Calculated properties

Crystal & Symmetry & Case & lab value & Theory & Remark & Result \\
\hline
Ag$_{3}$HfF$_{7}$ & Cm & point defect Sc$_{\mathrm{Hf}}$, in the growth that favours it most & - & r2SCAN with HSE06 band edges & further charges may be stable; Its formation energy is below zero at every Fermi level, so either the crystal takes up this defect in bulk, or a competing phase that would limit it isn't listed & formation energy with Fermi level in mid gap -0.22 eV \\
ZnS & P3m1 & mobile holes (h⁺) & - & HSE06 + spin-orbit coupling & - & Seebeck coefficient at 900 K (doping 1e+18 per cm³) 717 μV/K; Seebeck coefficient at 900 K (doping 1e+19 per cm³) 519 μV/K; Seebeck coefficient at 900 K (doping 1e+20 per cm³) 323 μV/K \\
LuCrO$_{4}$ & I4$_{1}$22 & - & - & r2SCAN+U & - & rms displacement at 298 K (Lu, c) 0.063 Å; rms displacement at 298 K (Lu, perpendicular to c) 0.070 Å; rms displacement at 298 K (Cr, c) 0.057 Å; rms displacement at 298 K (Cr, perpendicular to c) 0.068 Å; rms displacement at 298 K (O, c) 0.083 Å; rms displacement at 298 K (O, perpendicular to c) 0.098 Å \\
CuHg$_{2}$TeO$_{6}$ & C2/m & - & - & r2SCAN+U & - & field gradient Vzz (Hg) -22.8 ×10²¹ V/m²; field gradient's asymmetry (Hg) 0.37 \\
Y2Sc3Ir2 & C2/m & 193Ir Mössbauer spectrum & - & r²SCAN & - & quadrupole splitting (Ir) -3.65 mm/s; field gradient Vzz (Ir) -23.2 ×10²¹ V/m²; field gradient's asymmetry (Ir) 0.36 \\
Sr$_{2}$Pd$_{3}$PtIn$_{4}$ & P$\bar{4}$m2 & - & - & r²SCAN & - & field gradient Vzz (Pt) 16.7 ×10²¹ V/m²; field gradient's asymmetry (Pt) 0.00 \\
Ba$_{3}$Bi$_{2}$O$_{8}$ & R$\bar{3}$m & mobile holes (h⁺) & - & HSE06 + spin-orbit coupling & - & Seebeck coefficient at 900 K (doping 1e+18 per cm³) 777 μV/K; Seebeck coefficient at 900 K (doping 1e+19 per cm³) 579 μV/K; Seebeck coefficient at 900 K (doping 1e+20 per cm³) 383 μV/K; Seebeck coefficient at 900 K (doping 1e+21 per cm³) 202 μV/K \\
BaCuSeF & P4/nmm & on the r2SCAN structure & band gap = 3.0 eV (optical measurement) & G₀W₀@r2SCAN & - & calculated band gap 2.9 eV \\
In$_{0.5}$Ga$_{0.5}$As$_{0.1875}$P$_{0.375}$Sb$_{0.4375}$/In$_{0.8125}$Al$_{0.1875}$As$_{0.6875}$P$_{0.3125}$ heterojunction grown on In$_{0.4375}$Ga$_{0.5625}$As(001) & - & - & - & HSE06 + spin-orbit coupling & - & electron barrier from the first layer into the second -0.187 eV; hole barrier from the first layer into the second 0.554 eV; calculated first layer's gap 0.684 eV \\
V6Ru5Pt & Immm & - & - & r²SCAN & - & site moments (Pt) 0.25 μB \\
Sc$_{11}$Nb$_{3}$O$_{24}$ & P1 & point defect Sc$_{\mathrm{i}}$, in the growth that favours it most & - & r2SCAN with HSE06 band edges & further charges may be stable & formation energy with Fermi level in mid gap -0.56 eV \\
CaMg$_{5}$Bi$_{4}$ & P$\bar{3}$m1 & mobile holes (h⁺) & - & r2SCAN + spin-orbit coupling & The undoped crystal's own electrons and holes change the coefficient by 10 μV/K or more up to 10¹⁹ per cm³ at 300 K, up to 10²⁰ at 600 K and up to 10²⁰ at 900 K, and the second set's often at heavier doping and lower temperature too. Those values, of which some even have their sign reversed, hang on the gap, and on giving electrons and holes the same relaxation time. r2SCAN usually makes a gap too narrow. HSE06 gives these bands no gap & highest power factor over relaxation time (600 K) 8.2 ×10¹⁰ W/(m K² s); highest power factor over relaxation time (900 K) 14 ×10¹⁰ W/(m K² s) \\
Sr$_{2}$Pt$_{4}$P$_{3}$ & I$\bar{4}$m2 & - & - & r²SCAN & - & lowest plasmon 14.60 eV; width of hyperbolic range 0.04 eV \\
Ba$_{5}$AgIn$_{2}$ & I4/mcm & - & - & r²SCAN & - & field gradient Vzz (Ag) -5.80 ×10²¹ V/m²; field gradient Vzz (In) 5.83 ×10²¹ V/m²; field gradient's asymmetry (In) 0.14; quadrupole coupling size (In) 109 MHz; highest NQR line (In) 18.1 MHz \\
MgAuF$_{6}$ & R$\bar{3}$ & - & - & r²SCAN & - & quadrupole coupling size (Au) 393 MHz; highest NQR line (Au) 197 MHz \\
La$_{2}$FeAgC & P4/mmm & - & - & r2SCAN + spin-orbit coupling & - & orbital moments (spins along c, Ag) -0.002 μB \\